According to PET-OMat-S (machine-learned potential), CdBaNaAs (space group P4/nmm) (on the lattice of NaBaCdSb) has an elastic stiffness constant C11 of 0.73 GPa, an elastic stiffness constant C12 of 36.38 GPa, an elastic stiffness constant C13 of 6.53 GPa, an elastic stiffness constant C33 of 14.97 GPa and an elastic stiffness constant C44 of 2.63 GPa.
At the DFT-r2SCAN level, Pd3Pb2O5 (space group Cmmm) (at 15 GPa) shows a cell length a of 4.024 angstrom, a theoretical density of 10.42 g/cc and an average nearest-neighbor distance ⟨d_NN⟩ of 2.114 angstrom.
At the MACE-MPA-0 (machine-learned potential) level, AlCr2Hf2C3 (space group P63/mmc) shows an elastic stiffness constant C44 of 147.6 GPa, a Poisson's ratio (Hill) of 0.221, an aggregate compressional wave velocity V_P of 6.173 km/s, a transverse wave speed c_T in a polycrystalline solid of 3.693 km/s and a Debye temperature from elastic constants of 532.2 K.
According to DFT-PBEsol, Ta2Au (space group C2/m) has a cell volume per atom of 17.4 A^3/atom.
According to DFT-HSE06, AgRb5O2Te (space group P4/mmm) has a calculated energy gap of 2.39 eV.
At the DFT-HSE06 level, Ga2Ru (space group Fddd) (+1% biaxial strain in the (001) plane) shows a cell length a of 4.773 angstrom, a b-axis lattice constant of 8.254 angstrom, a c-axis length of 8.627 angstrom, a theoretical density of 9.400 g/cc, an average nearest-neighbor distance ⟨d_NN⟩ of 2.550 angstrom and a shortest center-to-vertex distance in the Ga coordination polyhedron of 2.550 angstrom. In the lab, Ga2Ru (orthorhombic TiSi2 type, Fddd) shows a = 8.19, c = 8.712 Å (ceramic, powder XRD, on the paper's own axes).
According to EAM (force field), CoPt5Cu4 (space group P4/mmm) has a B_0 of 201 GPa.
At the SOGGA level, RaLi2GeSe4 (space group I-42m) (-0.8% uniaxial strain along [100]) shows a hole conductivity effective mass (directional harmonic mean) of 0.725 mₑ, a strain energy per atom of 0.240 meV per atom and a stress along the uniaxial loading direction (positive for tension) of -0.349 GPa.